At the PBEsol level, antiperovskite AlCLu3 (No. 221) shows a volume of 21 Å³ per atom. According to PBEsol+SOC, CrFe2AuN (P4/mmm) has a density of states within about 0.2 eV of the Fermi level of 1.015 states/eV per atom, a largest spin moment on one atom of 2.226 μB and a largest orbital moment on one atom, in size of 0.057 μB. At the HSE06 level, Cd2S3Sn (No. 71) (on the lattice of Pb2SnS3) shows a computed band gap of 0.6 eV. At the PBEsol level, CGd3Sn (No. 221) shows a density of 8.612 g/cm³, a mean distance to the nearest neighbour of 2.642 Å, a lattice constant a of 4.879 Å and a mean distance from the C site to its 6 nearest neighbours of 2.440 Å. Experiment gives it a = 4.93 Å (cubic antiperovskite). At the r2SCAN+D4 level, C8H18As2O4 (No. 12) (at 2 GPa) shows a volume of 9 Å³ per atom. According to LC-ωPBE, AlCu2GaSe4 (No. 39) (+2.4% biaxial strain in the (001) plane) has a computed band gap of 5.5 eV. In the lab, unstrained CuAl0.5Ga0.5Se2 (alloy) shows a band gap of 2.21 eV (single crystal, 10 K, from A exciton series, wavelength-modulated reflectivity). According to PET-OMAD-S (machine-learned potential), AsCV3 (No. 63) has a volume of 12 Å³ per atom. Measurements on AsCV3 (Cmcm) find a volume of 12.21 Å³/atom (diffraction). At the HSE06 level, HfTaSeTe3 (Pm) shows a density of states within about 0.2 eV of the Fermi level of 0.374 states/eV per atom. At the TM level, Ti2NbCrC3 (Cm) (on the lattice of Ti2TaNbC3) shows a magnetic moment of 0.2 μB per atom. At the PBEsol level, Ti4FeC2N3 (R3m) shows a volume of 9 Å³ per atom. According to r2SCAN+rVV10, S4Se2SnTa2 (No. 156) has a density of states within about 0.2 eV of the Fermi level of 0.648 states/eV per atom. According to PBEsol, Al2GeSe (No. 122) (-1.6% biaxial strain in the (001) plane) has a volume of 23 Å³ per atom. At the r²SCAN level, CuGe2PdSr (No. 119) shows a volume of 19 Å³ per atom. According to r²SCAN, Mn5Ni (No. 123) (remark: doubtful) has a magnetic moment of 0.5 μB per atom. According to N12, FePt2Ni (P4/mmm) has a density of states within about 0.2 eV of the Fermi level of 1.198 states/eV per atom, a mean Fermi velocity of 3.221 10⁵ m/s, a spin polarisation near the Fermi level of -31.74 %, a largest spin moment on one atom of 2.755 μB, a magnetocrystalline anisotropy (positive for an easy axis) of 1.644 meV/atom and a magnetocrystalline anisotropy per volume (positive for an easy axis) of 20.05 MJ/m³. At the LDA (VWN) level, Cl6GaIn (No. 5) shows a computed smallest direct gap of 3.550 eV. According to LDA (VWN), Ga2GeN (No. 194) (at 12 GPa) has a density of states within about 0.2 eV of the Fermi level of 0.322 states/eV per atom. According to PBEsol, Cs2ScAgCl6 (Fm-3m) (remark: doubtful) has an electron effective mass of 6.58 electron masses. At the HSE06+D3 level, ClI3Ti (No. 186) (remark: doubtful: two programs disagree under rev-vdW-DF2) shows a lattice constant a of 8.649 Å and a lattice constant c of 6.936 Å. At the HSE06 level, RbLiMoO4 (lithium rubidium molybdate) (No. 159) shows a lattice constant a of 5.580 Å, a lattice constant c of 9.583 Å, a density of 3.243 g/cm³, a mean distance to the nearest neighbour of 1.951 Å, a shortest distance from Li to its first shell of neighbours of 1.932 Å and a longest distance from Li to its first shell of neighbours of 1.947 Å. At the rev-vdW-DF2 level, H3LiO2 (No. 12) (+1.5% biaxial strain in the (001) plane, other dimensions held) (remark: doubtful) shows a hole mass (harmonic mean over directions) of 3.736 m_e. At the r²SCAN level, AgAuLa2Mg4 (No. 38) (+1.2% biaxial strain in the (010) plane) shows a density of states within about 0.4 eV of the Fermi level of 0.620 states/eV per atom, an energy relative to the unstrained cell of 1.215 meV/atom and a mean in-plane stress, positive in tension of 0.593 GPa. At the BEEF-vdW level, NaAc2FeS6 (Fm-3m) shows a computed band gap of 0.0 eV. At the LDA level, Co3Rh (No. 187) (+1% uniaxial strain along [0001]) shows a magnetic moment of 1.3 μB per atom. At the r2SCAN+D3(BJ) level, LaCuGeI (R-3m) shows a formation energy of -0.9 eV per atom. According to GAM, Ba2GdSbO6 (Fm-3m) has a magnetic moment of 0.7 μB per atom. According to HSEsol, Ca2CoPtN (P4/mmm) has a computed band gap of 0.0 eV. According to WC, Al4CuGe2La (No. 166) has a computed band gap of 0.0 eV. At the PBEsol level, Ge2Si7Sn3 (No. 8) shows a density of states within about 0.4 eV of the Fermi level of 0.123 states/eV per atom. At the PBEsol level, F8HfIn2 (No. 12) shows a bulk modulus of 33 GPa. According to r²SCAN, BiN2PSr6 (No. 225) has a computed band gap of 0.7 eV. At the MACE-MPA-0 (machine-learned potential) level, Li2CuCl3 (I4/mmm) shows a bulk modulus of 38 GPa.